Calculated properties

| compound | space group | case | functional | remark | result | observed |
|---|---|---|---|---|---|---|
| hexagonal-diamond germanium | - | - | r2SCAN meta-GGA | without LO-TO splitting | highest-frequency Γ mode without LO–TO splitting 295 cm-1 | highest zone-centre phonon = 299 cm⁻¹ (4-layer polytype, powder, Raman) |
| Fe2WCSn | P4/mmm | +2% biaxial strain in the (001) plane, other dimensions held | DFT (PBEsol) | doubtful | magnetocrystalline anisotropy K per atom (K > 0 for an easy axis) 0.311 meV/atom; Ku 3.779 MJ/m³ | - |
| Bi₂CN₂O₂ | P6₃/mmc | - | r2SCAN meta-GGA | - | elastic stiffness constant C13 89.19 GPa; elastic stiffness constant C33 178.9 GPa; elastic stiffness constant C44 13.72 GPa; Poisson's ratio (Hill) 0.396; longitudinal sound velocity vl (polycrystalline) 4.323 km s⁻¹; vt (polycrystal) 1.791 km s⁻¹ | - |
| intermetallic Ti₂TaCu₆ | P6/mmm | at 3 GPa | DFT (PBEsol) | - | electronic density of states near the Fermi level (within about 0.2 eV) 0.487 states/eV per atom | - |
| CaN6 | P21/m | - | DFT (PBEsol) | - | crystallographic density Dx 2.296 g/cm^3; average nearest-neighbor distance 1.363 Å; lattice parameter a 5.196 Å; unit-cell edge length b 3.615 Å; c-axis length 9.652 Å; lattice angle β of the conventional cell 97.96 deg | CaN6 (Fddd): density = 2.2 g/cm³ |
| intermetallic Ta₈Co₃NiAl₁₂ | R3̄m | at 5 GPa | TASK | - | electronic density of states near the Fermi level (within about 0.4 eV) 0.650 states/eV per atom | - |
| intermetallic Au₄Cu₃ | Immm | - | SevenNet-l3i5 (machine-learned potential) | - | E_f -0.04 eV atom⁻¹ | - |
| mercurous bromide | I4/mmm | on the lattice of HgCl | HSE06+D3 | - | theoretical band gap Eg 2.67 eV | - |
| ordered TiGa₀.₅Al₁.₅ | R3̄m | - | DFT (PBEsol) | - | bulk modulus B 119 GPa | - |
| C₆H₃Cl₃ | C2/c | -0.8% biaxial strain in the (001) plane | r2SCAN+rVV10 | - | average electron effective mass 3.36 mₑ | - |
| intermetallic V₃In | P6₃/mmc | - | DFT-LDA | - | atomic volume 14.6 A^3/atom | - |
| HfTi₂PdNi₃P₄ | Pm | -2% biaxial strain in the (001) plane | HSE06 hybrid DFT | - | theoretical band gap Eg 0.00 eV | - |
| Cu2Sn2Te3 | P21/c | - | rev-vdW-DF2 | - | electronic density of states near the Fermi level (within about 0.4 eV) 0.267 states/eV per atom | - |
| MgSnH₆ (magnesium tin hydride) | P312 | - | PET-MAD-S 1.6 (machine-learned potential) | without LO-TO splitting | highest-frequency Γ mode without LO–TO splitting 1750 cm-1 | - |
| Pd₂Se₃ (palladium selenide) | R3̄m | on the lattice of Pd2Te3 | LAK | - | electronic density of states near the Fermi level (within about 0.2 eV) 0.654 states/eV per atom | - |
| intermetallic Zr₂NiGa | P4/mmm | - | MACE-MPA-0 (machine-learned potential) | - | minimum optical phonon frequency ω_min at the Γ point (imaginary modes negative) 88.35 cm-1 | - |
| CaCrF₆ (calcium chromium fluoride) | Fm3̄m | - | OFR2 | - | magnetic moment 0.25 μB/atom | - |
| BiPSe₃ | P2₁/m | - | DFT (PBEsol) | - | atomic volume 24.5 A^3/atom | - |
| GeSi₅ | C222 | +1.5% biaxial strain in the (001) plane | r2SCAN meta-GGA | - | atomic volume 20.9 A^3/atom | - |
| C₁₀H₇P₃ | P1̄ | - | HSE06+D3 | - | theoretical direct band gap 2.649 eV | - |
| intermetallic Ag₈Ga | I4/mmm | - | r2SCAN meta-GGA | - | electronic density of states near the Fermi level (within about 0.2 eV) 0.290 states/eV per atom | - |
| SrBi₂O₄ (strontium bismuth oxide) | C2/m | at 1 GPa | r2SCAN+D3(BJ) | - | distance from O to its farthest first-shell neighbor 2.278 Å; dilatation ΔV/V -3.236 % | - |
| Zr₃GeO₈ | I4̄2m | - | PET-OMAD-S (machine-learned potential) | - | atomic volume 10.8 A^3/atom | volume = 10.91 Å³/atom (diffraction) |
| GaS | R-3m | at 1 GPa | HSE06+D3 | - | atomic volume 21.2 A^3/atom | GaS (P63/mmc) at ambient pressure: volume = 21.57 Å³/atom (diffraction) |
| PbPo | F-43m | - | PBEsol+SOC | - | E_f 0.07 eV atom⁻¹ | - |
| Ag₅Te₂Cl | C2/m | - | r2SCAN meta-GGA | - | E_f -0.18 eV atom⁻¹ | - |
| Ba₂NbMoO₆ (barium niobium molybdenum oxide) | Fm3̄m | at 20 GPa | DFT (PBEsol) | not the ground state | atomic volume 12.1 A^3/atom | - |
| silver gallium oxide | P3m1 | - | DFT (PBEsol) | - | average electron effective mass 0.22 mₑ | - |
| C₆H₈N₂O₂ | P2₁/c | +1.2% biaxial strain in the (001) plane | r2SCAN+D4 | - | hole effective mass (harmonic mean over directions) 2.953 mₑ | - |
| scheelite zirconium germanate | - | -1.5% biaxial strain in the (001) plane | r2SCAN meta-GGA | - | strain energy 7.559 meV/atom; average of the two in-plane principal stresses (tension taken as positive) -7.447 GPa | - |
| zinc-blende BeS | F-43m | -2% biaxial strain in the (001) plane | DFT (PBEsol) | - | theoretical band gap Eg 2.69 eV | unstrained BeS (F-43m): band gap = 5.5 eV |
| L12 TiCo₃ | Pm3̄m | +2.4% uniaxial strain along [111] | PBEsol+SOC | - | magnetic moment 0.66 μB/atom | - |